Computed values

[DFT-LDA] CsCl-type PdAl: cell volume per atom = 13.7 A^3/atom
[PET-OMat-S (machine-learned potential)] MgCdSi2P4 in I-4, tetragonal: cell volume per atom = 21.4 A^3/atom
[MACE-MPA-0 (machine-learned potential)] Ag3AsS2Te2 in C2, monoclinic: cell volume per atom = 27.4 A^3/atom
[PBEsol+D3(BJ)+U] Cd4SSeTe2 in I-42m, tetragonal: cell volume per atom = 29.2 A^3/atom
[SOGGA11] Mg3CdZr4Zn4 in I4mm, tetragonal: cell volume per atom = 20.6 A^3/atom
[HSE06 hybrid DFT] Mo3Ag in Immm: cell volume per atom = 15.8 A^3/atom
[MACE-MPA-0 (machine-learned potential)] HfTiO in P3m1, trigonal: cell volume per atom = 13.9 A^3/atom
[PET-MAD-S 1.6 (machine-learned potential)] TaVWRu in P4mm, tetragonal, -3% axial strain in the [110] direction: cell volume per atom = 15.0 A^3/atom
[optB88-vdW] TaNbN2 in Amm2, orthorhombic (remark: doubtful: the pseudopotential, basis or grid may have caused an error): cell volume per atom = 10.9 A^3/atom
[PBEsol+D3] In2AlPSb2 in I-4m2, tetragonal: cell volume per atom = 28.8 A^3/atom
[HSE06+D3(BJ)] ZrSnS3Te in P3m1, trigonal: cell volume per atom = 23.6 A^3/atom
[vdW-DF-cx] CsRbLi2Se2 in P4mm, tetragonal: cell volume per atom = 27.6 A^3/atom
[BEEF-vdW] Al3AsTe2 in C2/m, monoclinic: cell volume per atom = 23.1 A^3/atom
[MACE-MPA-0 (machine-learned potential)] BaPtAs2 in P2/m: cell volume per atom = 26.3 A^3/atom
[PET-OMat-S (machine-learned potential)] face-centered cubic Pd, +0.8% (110) biaxial strain: cell volume per atom = 15.4 A^3/atom; vs experiment: unstrained Pd (Fm-3m): volume 14.75 Å³/atom (diffraction)
[vdW-DF-C09] CdP2 in Pna21, orthorhombic: cell volume per atom = 22.9 A^3/atom; vs experiment: volume 23.07 Å³/atom (diffraction)
[PET-OMAD-S (machine-learned potential)] Cd2GeSn3Se6 in C2/m, monoclinic: cell volume per atom = 24.1 A^3/atom
[PET-OMAD-S (machine-learned potential)] ScTi7 in P-6m2, hexagonal: cell volume per atom = 17.4 A^3/atom
[PET-OMat-S (machine-learned potential)] In4PAs3 in Pmm2, orthorhombic: cell volume per atom = 28.8 A^3/atom
[r2SCAN-L] PtIn2 in Fm-3m, cubic, +1.2% (111) biaxial strain: cell volume per atom = 22.6 A^3/atom; vs experiment: unstrained PtIn2 (Fm-3m): volume 21.48 Å³/atom (diffraction)
[DFT-LDA] Mg3Zr in P-6m2, hexagonal: cell volume per atom = 20.9 A^3/atom
[DFT (PBEsol)] CsK2TlCl4 in P2/m, monoclinic, +0.8% (001) biaxial strain: cell volume per atom = 33.5 A^3/atom
[PET-OMAD-S (machine-learned potential)] AgAsSe2 in R3m, rhombohedral: cell volume per atom = 20.9 A^3/atom; vs experiment: AgAsSe2 (R-3m): volume 22.54 Å³/atom (diffraction)
[rVV10] TiTaMo2 in F-43m: cell volume per atom = 16.7 A^3/atom